First-principles data

Calculations on WNiBa2O6 (No. 225) with MACE-MPA-0 (machine-learned potential) yield a bulk modulus B of 125 GPa. With MACE-MPA-0 (machine-learned potential), we obtain for CrHf2Ti3N6 (No. 174) a bulk modulus B of 212 GPa. With GFN1-xTB (tight binding), we obtain for Al2InP3 (No. 44) a bulk modulus B of 69 GPa. Calculations on AgCo (No. 10) with MACE-MPA-0 (machine-learned potential) yield a bulk modulus B of 128 GPa. Calculations on CuNi2Co (No. 156) with MACE-MPA-0 (machine-learned potential) yield a bulk modulus B of 178 GPa. Calculations on Ga2AlN3 (P3m1) with MACE-MPA-0 (machine-learned potential) yield a bulk modulus B of 162 GPa. With r2SCAN meta-GGA, we obtain for MgCd3S2Se2 (No. 35) a bulk modulus B of 55 GPa. With MACE-MPA-0 (machine-learned potential), we obtain for TaCr5N6 (C2/m) a bulk modulus B of 254 GPa. Calculations on Bi2LiNaO6 (No. 146) with MACE-MPA-0 (machine-learned potential) yield a bulk modulus B of 87 GPa. With DFT-LDA, we obtain for ordered GeS0.5Se0.5 (No. 31) a bulk modulus B of 43 GPa. Calculations on AlOs2W (No. 225) with PET-OMat-S (machine-learned potential) yield a bulk modulus B of 276 GPa. Calculations on GeNbO4 (No. 166) with MACE-MPA-0 (machine-learned potential) yield a bulk modulus B of 204 GPa. Calculations on Ga2B2AsPSb2 (No. 6) with PET-OMat-S+D3(BJ) (machine-learned potential) yield a bulk modulus B of 80 GPa. Calculations on Mg4S2TeSe (No. 115) with PET-OMat-S (machine-learned potential) yield a bulk modulus B of 45 GPa. Calculations on zinc-blende CdTe (F-43m) with DFT-LDA yield a bulk modulus B of 52 GPa. In the lab, CdTe (F-43m) shows a bulk modulus of 42.4 GPa. With DFT-LDA, we obtain for InSb-I a bulk modulus B of 46 GPa. In experiments on it, the bulk modulus is 47.4 GPa (zincblende). Calculations on BaLiCl3 (No. 221) with PBE+D4 yield a bulk modulus B of 37 GPa. Calculations on MoPb2 (P6222) with GGA-PBE yield a bulk modulus B of 90 GPa. With MACE-MPA-0 (machine-learned potential), we obtain for ordered InP0.5As0.5 (No. 115) a bulk modulus B of 61 GPa. Calculations on InZn2N (No. 63) with PET-MAD-S 1.6 (machine-learned potential) yield a bulk modulus B of 74 GPa. With GGA-PBEsol, we obtain for CuNiCo (No. 107) a bulk modulus B of 205 GPa. Calculations on ordered InP0.2As0.8 (No. 119) with MACE-MPA-0 (machine-learned potential) yield a bulk modulus B of 56 GPa. With MACE-MPA-0 (machine-learned potential), we obtain for ZnCdFe4O8 (F-43m) (remark: not the ground state) a bulk modulus B of 155 GPa. With rigid-ion Morse (force field), we obtain for TiO2 (No. 227) a bulk modulus B of 92 GPa. Experiment gives TiO2 (rutile, P42/mnm) a bulk modulus of 216 GPa (isothermal).